DFT results

Calculations on Lu2O3 (#63) with r²SCAN yield an average volume per atom of 12.6 Å^3/atom. Measurements on Lu2O3 (I213) find a volume of 14.02 Å³/atom (diffraction).
Calculations on VTi5C6 (C2/m) (-0.75% biaxial strain in the (100) plane) with MACE-MPA-0 (machine-learned potential) yield an average volume per atom of 9.8 Å^3/atom.
Calculations on Cs3RbK2Sb2 (P3m1) with GGA-PBEsol (remark: doubtful: the gap is so narrow that the bands may be inverted) yield an electron effective mass m* of 0.15 m_0.
With rVV10, we obtain for VHf2S5Te (#156) (lattice fixed to that of Hf2TaS5Te) a density of states N(E) averaged over approximately EF ± 0.2 eV of 0.388 states/eV per atom, a spin polarisation near the Fermi level of 73.01 % and a highest spin moment of any atom of 1.257 μB.
Calculations on Al2CoTi (#123) with GGA-PBEsol yield a single-crystal elastic constant C13 of 114.0 GPa, a single-crystal elastic constant C33 of 194.4 GPa, a single-crystal elastic constant C44 of 131.1 GPa, a Poisson's ratio (Hill) of 0.244, a longitudinal sound speed in the polycrystalline material of 7.344 km/s and a vt (polycrystal) of 4.274 km/s.
Calculations on TiPtGeSi (#99) with TM yield an average volume per atom of 14.9 Å^3/atom.
Calculations on Nb2FeS6 (#9) with DFT-LDA (remark: doubtful: it includes the strain energy of another functional's geometry) yield a configurational energy relative to the ordered Cm structure containing 67% unlike pairs of 52.22 meV per atom.
Calculations on SnMg3Se2Te2 (#160) (biaxially strained by -2.4% in the (11-20) plane) with HSE yield a calculated Eg of 0.50 eV.